Calculated properties

We ran DFT-PBEsol on Ga3Se3S (R-3m) and found that its volume is 21.4 Å3/atom.

When Co2LiIO6 (R3) ((10-10) in-plane biaxial strain of +1.5%) is calculated with hybrid DFT (HSE06), the volume is 9.9 Å3/atom.

When VHf2ScC4 (P2/m) is calculated with DFT-PBEsol, the volume is 11.3 Å3/atom.

We ran hybrid DFT (HSE06) on LiGa3As2Se2 (P-4m2) and found that its volume is 23.1 Å3/atom.

When ordered TiMo0.5W0.5Ag3Al3 (Fmmm) is calculated with PET-OMAD-S (machine-learned potential), the volume is 15.9 Å3/atom.

We ran DFT-PBEsol on Au2Cu3NiSn2 (Amm2) and found that its volume is 15.3 Å3/atom.

When Cd3PbSe2S2 (P1) (Cm-ordered, unlike-pair fraction 54%) is calculated with SevenNet-l3i5 (machine-learned potential), the volume is 30.1 Å3/atom.

We ran DFT (r2SCAN) on Ca2Si3O8 (C2/m) (-1% biaxial strain in the (001) plane) and found that its volume is 10.3 Å3/atom.

When IrSi (P21/c) (-2.4% biaxial strain in the (001) plane) is calculated with DFT-PBEsol, the volume is 13.4 Å3/atom. As measured, unstrained IrSi (Pnma) has a volume of 13.99 Å³/atom (diffraction).

We ran DFT-PBEsol on Sn2In4FeSc2 (I4/mmm) and found that its volume is 21.8 Å3/atom.

When Zr5B4 (R-3m) is calculated with GAM, the volume is 15.3 Å3/atom.

When BiUTe (P4/nmm) ((001) in-plane biaxial strain of +2%) is calculated with DFT-PBEsol, the volume is 28.9 Å3/atom.